Calculated properties

compound & space group & system & method & result & experimental value \\
\hline
Pd & - & film, in (001) orientation,, thickness ≈ 10 Å, Co substituted for the outermost Pd & GGA-PBE & net spin moment 1.0 μB per atom & - \\
InGa$_{2}$P$_{3}$(11$\bar{2}$0) surface & P3m1, No. 156 & 5.9 Å thick & HSE06@PBE & computed energy gap 1.1 eV & - \\
Sc2Zn2InGaO8 & Cm & neutral Sc vacancy (site 2 of 2), 28-atom cell & HSE06+D3(BJ)-ATM & computed maximum bandgap in the neighbourhood of the Fermi energy 2.207 eV; computed gap between the highest occupied and lowest unoccupied levels 0.421 eV; cell spin magnetic moment 3 μB; largest atomic spin magnetic moment 0.455 μB & - \\
La$_{2}$O$_{2}$Te & I4/mmm, No. 139 & - & SevenNet-0 (machine-learned potential) & mean atomic volume 23 Å3/atom & volume = 22.13 Å³/atom (diffraction) \\
NbVO$_{4}$ & F222, No. 22 & - & GGA-PBEsol & N(E) within ~0.4 eV of E$_{F}$ 0.526 states/eV per atom; spin polarization P close to the Fermi level 85.35 %; largest atomic spin magnetic moment 1.293 μB & - \\
Bi$_{4}$Si$_{3}$O$_{12}$ & I$\bar{4}$3d, No. 220 & - & GGA-PBEsol & lattice parameter a 10.28 Å & a = 10.3 Å (eulytite, neutron diffraction) \\
MgCr2Se4 & Fd-3m & - & DFT-LDA & net spin moment 0.9 μB per atom & - \\
BaAl$_{2}$TiO$_{6}$ & R$\bar{3}$, No. 148 & - & MACE-MPA-0 (machine-learned potential) & formation enthalpy -3.1 eV/atom & - \\